Calculated properties

At the optB88-vdW level, GeSi$_{2}$C$_{2}$Sn in Cm (+1% [010] uniaxial strain) shows a D(E) averaged from about 0.2 eV below to about 0.2 eV above E$_{F}$ of 0.047 states/eV per atom. At the PBE level, In$_{2}$PSb in R3m (under biaxial strain of +2% in the (0001) plane, other dimensions fixed) shows a D(E) averaged from about 0.2 eV below to about 0.2 eV above E$_{F}$ of 0.065 states/eV per atom and an average in-plane stress (tensile positive) of 1.934 GPa. According to rSCAN, the calcium palladium arsenide CaPd$_{2}$As$_{2}$ in I4/mmm (-1.5% biaxial strain parallel to (001)) has a D(E) averaged from about 0.2 eV below to about 0.2 eV above E$_{F}$ of 0.382 states/eV per atom, a strain-induced change in total energy of 3.354 meV atom⁻¹ and an average in-plane stress (tensile positive) of -1.834 GPa. At the PBEsol level, Pb$_{4}$C$_{3}$Ge in Amm2 (+1% [001] uniaxial strain) shows a D(E) averaged from about 0.2 eV below to about 0.2 eV above E$_{F}$ of 0.194 states/eV per atom, a strain-induced change in total energy of 0.454 meV atom⁻¹ and a longitudinal stress in uniaxial tension (+) or compression (−) of 0.701 GPa. According to WC, TiAg in Pm-3m has a D(E) averaged from about 0.2 eV below to about 0.2 eV above E$_{F}$ of 0.859 states/eV per atom, a ⟨v$_{F}$⟩ of 2.967 10⁵ m/s, a degree of spin polarisation around E$_{F}$ of 2.99 %, an arithmetic mean of the Voigt and Reuss shear moduli of 34.10 GPa, a VRH Young's modulus of 94.20 GPa and an elastic constant C$_{11}$ of 144.0 GPa. At the PBEsol level, the molybdenum boride MoB$_{2}$ in P6/mmm (lattice fixed to that of VB$_{2}$) shows a D(E) averaged from about 0.2 eV below to about 0.2 eV above E$_{F}$ of 0.397 states/eV per atom, a ⟨v$_{F}$⟩ of 7.481 10⁵ m/s, an arithmetic mean of the Voigt and Reuss shear moduli of 238.6 GPa, a VRH Young's modulus of 618.7 GPa, an elastic constant C$_{11}$ of 811.9 GPa and an elastic constant C$_{12}$ of 304.8 GPa. As measured, unstrained MoB2 (phase not stated) has a Young's modulus of 569 GPa. At the PBE level, Hf3Nb4 in Fmm2 (-0.5% uniaxial strain along [010]) shows a D(E) averaged from about 0.2 eV below to about 0.2 eV above E$_{F}$ of 1.546 states/eV per atom, a strain-induced change in total energy of 0.334 meV atom⁻¹ and a longitudinal stress in uniaxial tension (+) or compression (−) of -0.588 GPa. At the r2SCAN+rVV10 level, the tantalum nitride TaN in P$\bar{6}$2m (+0.75% biaxial strain parallel to (10$\bar{1}$0)) shows a D(E) averaged from about 0.2 eV below to about 0.2 eV above E$_{F}$ of 0.087 states/eV per atom. At the r²SCAN level, WCrCN in I$\bar{4}$m2 shows a D(E) averaged from about 0.2 eV below to about 0.2 eV above E$_{F}$ of 0.475 states/eV per atom, a degree of spin polarisation around E$_{F}$ of 15.36 % and a maximum site-projected spin moment of 2.677 μ_B. According to PW91, a 2D form of vanadium tin selenide VSnSe$_{4}$ has a D(E) averaged from about 0.2 eV below to about 0.2 eV above E$_{F}$ of 0.530 states/eV per atom, a degree of spin polarisation around E$_{F}$ of 66.96 % and a maximum site-projected spin moment of 1.273 μ_B. According to PBE, the scandium antimonide ScSb in P6$_{3}$/mmc (remark: doubtful) has a D(E) averaged from about 0.2 eV below to about 0.2 eV above E$_{F}$ of 0.103 states/eV per atom. At the PBEsol level, the tin lead silicide Sn$_{2}$Pb$_{3}$Si$_{3}$ in R3m (+1% biaxial strain parallel to (0001)) shows a D(E) averaged from about 0.2 eV below to about 0.2 eV above E$_{F}$ of 0.127 states/eV per atom, a strain-induced change in total energy of 1.877 meV atom⁻¹ and an average in-plane stress (tensile positive) of 0.866 GPa. According to r²SCAN, the ruthenium iron cobalt silicide RuFeCoSi in F$\bar{4}$3m (remark: doubtful) has a D(E) averaged from about 0.2 eV below to about 0.2 eV above E$_{F}$ of 0.224 states/eV per atom and a degree of spin polarisation around E$_{F}$ of 67.14 %. At the r²SCAN level, Zr$_{2}$SiGe in Immm (lattice fixed to that of Ti$_{2}$SiGe) shows a D(E) averaged from about 0.2 eV below to about 0.2 eV above E$_{F}$ of 0.382 states/eV per atom and a ⟨v$_{F}$⟩ of 5.908 10⁵ m/s. According to PBEsol, Ru3Rh2 in C2/m has a D(E) averaged from about 0.2 eV below to about 0.2 eV above E$_{F}$ of 1.038 states/eV per atom. At the PBE level, CoPt in P63/mmc shows a D(E) averaged from about 0.2 eV below to about 0.2 eV above E$_{F}$ of 1.000 states/eV per atom, a ⟨v$_{F}$⟩ of 3.678 10⁵ m/s, a degree of spin polarisation around E$_{F}$ of -64.31 % and a maximum site-projected spin moment of 1.929 μ_B. In the lab, CoPt (P4/mmm) shows an ordered moment of 1.7 μB (for Co, on a powder). At the r²SCAN level, WC-type MoN shows a D(E) averaged from about 0.2 eV below to about 0.2 eV above E$_{F}$ of 0.540 states/eV per atom and a ⟨v$_{F}$⟩ of 6.410 10⁵ m/s. According to PBE, Zr$_{2}$Ag intermetallic in I4/mmm (+1% [100] uniaxial strain) has a D(E) averaged from about 0.2 eV below to about 0.2 eV above E$_{F}$ of 0.608 states/eV per atom, a ⟨v$_{F}$⟩ of 4.060 10⁵ m/s, a strain-induced change in total energy of 0.441 meV atom⁻¹ and a longitudinal stress in uniaxial tension (+) or compression (−) of 0.853 GPa. At the LDA level, the vanadium iron cobalt germanide VFeCoGe in F$\bar{4}$3m (uniaxial ε_[111] = -2.25%, ε$_{⊥}$ = 0) shows a D(E) averaged from about 0.2 eV below to about 0.2 eV above E$_{F}$ of 0.529 states/eV per atom, a ⟨v$_{F}$⟩ of 1.920 10⁵ m/s, a degree of spin polarisation around E$_{F}$ of 77.32 % and a maximum site-projected spin moment of 1.017 μ_B. At the PBE level, Sn2Zn2Se3Te in Pmmm shows a D(E) averaged from about 0.2 eV below to about 0.2 eV above E$_{F}$ of 0.247 states/eV per atom. At the r2SCAN+rVV10 level, a 2D form of platinum sulfide PtS shows a D(E) averaged from about 0.2 eV below to about 0.2 eV above E$_{F}$ of 0.510 states/eV per atom. At the LDA level, GeGaSbS$_{4}$ in I$\bar{4}$m2 shows a D(E) averaged from about 0.2 eV below to about 0.2 eV above E$_{F}$ of 0.129 states/eV per atom. At the optB88-vdW level, SiGe in P2/c (+4.5% biaxial strain in the (001) plane) shows a D(E) averaged from about 0.2 eV below to about 0.2 eV above E$_{F}$ of 0.404 states/eV per atom. At the SCAN level, the platinum cobalt silicide PtCoSi$_{4}$ in R$\bar{3}$m shows a D(E) averaged from about 0.2 eV below to about 0.2 eV above E$_{F}$ of 0.186 states/eV per atom.